Simulation summary

BeNaF3 in P2_1, No. 4 was studied in hybrid DFT (HSE06), where its calculated E_gap equals 9.58 eV.
AuRb in Fm-3m, No. 225 was studied in DFT (r2SCAN), where its smallest direct gap of the r2SCAN band structure underlying the model equals 2.49 eV.
Experiment gives MoOF4 (P21/c) a volume of 15.25 Å³/atom (diffraction). MoOF4 in P2_1, No. 4 was studied in r2SCAN+D4, where its volume per atom equals 13.9 Å³/atom.
Within at 0 K, r2SCAN, Ta4AgLaO12 in Amm2, No. 38 is found to have a maximum clamped Pockels coefficient r^S of 13.88 pm/V, a clamped n³r along the optimal direction of 159.2 pm/V and a maximum ratio of clamped n³r to the dielectric constant in the field direction of 1.66 pm/V.
Within DFT-PBEsol, Ti2Th3N6 in I4/mmm, No. 139 is found to have a calculated density of 9.75 g cm⁻³ and a density of states at the Fermi level of 0.29 per eV per atom.
Within AMSET (r2SCAN's bands fitted to HSE06's, with spin-orbit coupling), Be4ZnS5 in C2, No. 5 is found to have a Seebeck coefficient calculated with AMSET at 300 K and a hole concentration of 10¹⁹ cm⁻³ of 334 μV/K, a polar optical phonon scattering rate of holes in the pure crystal at 300 K of 21.3 per ps and a relative contribution of polar optical phonons to hole scattering in the pure crystal at 300 K of 79 %.
Within r2SCAN, from the optical spectrum, CuPtY2 in Fm-3m, No. 225 is found to have a plasma frequency of the conduction electrons of 5.28 eV.
Within r2SCAN+rVV10, SnLi8O6 in R-3, No. 148 is found to have a net spin moment of 0.00 μB/atom.
BiI2Cl in Imm2, No. 44 was studied in DFT (r2SCAN) (remark: or more), where its heaviest principal electron mass equals 50 m_0.
Within DD-r2SCANH with spin-orbit coupling, Ga2CaSiO6 in P-1, No. 2 is found to have a DD-r2SCANH minimum direct gap minus fundamental gap of 0.13 eV.
When InBr (Cmcm) is measured, the smallest direct gap is 2.33 eV (2 K, polarised reflection). When InBr (orthorhombic, Cmcm) is measured, the density is 4.96 g/cm³. InBr in P2_13, No. 198 was studied in HSE06+D3, where its calculated smallest direct gap equals 2.53 eV, its calculated density equals 4.93 g cm⁻³ and its energy above the convex hull of competing phases equals 57 meV atom⁻¹.
NaLi2BN2 in I4/mmm was studied in DFT-PBEsol, where its volume per atom equals 10.4 Å³/atom.
elpasolite ErNaRb2F6 was studied in DFT (r2SCAN), where its calculated density equals 4.66 g cm⁻³ and its energy above the convex hull of competing phases equals -6 meV atom⁻¹.
Within r2SCAN+D4, W2O3Cl4 in C2/m is found to have a formation energy per atom of -1.66 eV/atom.
O3-NaTiS2 in R-3m was studied in DFT-PBE, where its net spin moment equals 0.18 μB/atom.
Within hybrid DFT (HSE06), BiBaK in P-62m, No. 189 is found to have a calculated E_gap of 0.78 eV.
Experimentally, Na0.5Bi0.5TiO3 (alloy, rhombohedral perovskite, R3c) has a density of 6.01 g/cm³ (ceramic, X-ray density, powder XRD Rietveld). Within DFT (r2SCAN), NaBiTi2O6 in Pc is found to have a calculated density of 5.99 g cm⁻³, an energy above the convex hull of competing phases of 2 meV atom⁻¹ and a crystal binding energy relative to isolated atoms of 5.63 eV/atom.
GeICl in Pnma, No. 62 was studied in r2SCAN+rVV10, where its net spin moment equals 0.00 μB/atom.
BiAcO2Te in I4mm, No. 107 was studied in r2SCAN+rVV10, where its net spin moment equals 0.00 μB/atom.
Sn4Mo3Y2 in P2_1/c, No. 14 was studied in r2SCAN, from the optical spectrum, where its plasma frequency of the conduction electrons equals 1.52 eV.
PtCs2P2 in Cmcm, No. 63 (temperature: 300) was studied in DFT (r2SCAN), where its four-phonon (4ph) share of scattering among the phonons responsible for heat transport at 300 K from the Peierls–Boltzmann equation in r2SCAN equals 22 % and its thermal-conductivity-weighted median phonon mean free path at 300 K from r2SCAN BTE calculations equals 5.4 nm.
As measured, GaSe (P63/mmc) has a volume of 24.13 Å³/atom (diffraction). Within r2SCAN+D4, GaSe in P3m1 is found to have a volume per atom of 24.7 Å³/atom.
tetragonal FeLaAsO was studied in DFT (r2SCAN), where its formation energy per atom equals -2.01 eV/atom.
Within hybrid DFT (HSE06), half-Heusler ScPtSb in F-43m is found to have a volume per atom of 21.2 Å³/atom.
Experiment gives YCu3Te3 (trigonal, P-3) a band gap of 0.72 eV (thermal gap from conductivity). YCu3Te3 in R-3 was studied in hybrid DFT (HSE06), where its calculated smallest direct gap equals 1.77 eV.
Within DFT (r2SCAN), AuHf in P4/nmm, No. 129 is found to have a net spin moment of 0.00 μB/atom.
BeLiKH4 in P6_3, No. 173 was studied in DFT (r2SCAN), where its maximum thickness-mode coupling k_t² for longitudinal bulk acoustic waves equals 1.4 %, its maximum longitudinal piezoelectric strain coefficient equals 3.9 pC/N, its maximum longitudinal piezoelectric stress coefficient equals 0.19 C m⁻², its max. clamped-film piezoelectric constant e31,f equals 0.04 C m⁻², its maximum piezoelectric voltage constant g_33 equals 80.0 mV m/N and its largest ratio of the squared effective piezoelectric coefficient e31,f to the absolute permittivity equals 0.0 GPa.
BiAsTeS2 in R3m, No. 160 was studied in r2SCAN+rVV10, where its volume per atom equals 25.7 Å³/atom.
Ac2O2Te in I4/mmm, No. 139 (temperature: 300, bands: hse06, carriers: holes, doping: 19) was studied in derived from HSE06 and from r2SCAN's bands fitted to HSE06's (with spin-orbit coupling), where its calculated E_gap with SO coupling equals 2.63 eV.
When In2Te3 (F-43m) is measured, the volume is 35.18 Å³/atom (diffraction). Within r2SCAN+rVV10, In2Te3 in Cc, No. 9 is found to have a volume per atom of 36.1 Å³/atom.
Within DFT (r2SCAN), Ar2BiScF6 in Fm-3m, No. 225 is found to have a volume per atom of 16.3 Å³/atom.
Within DFT (r2SCAN), NaTcO4 in Fd-3m is found to have a formation energy per atom of -1.73 eV/atom.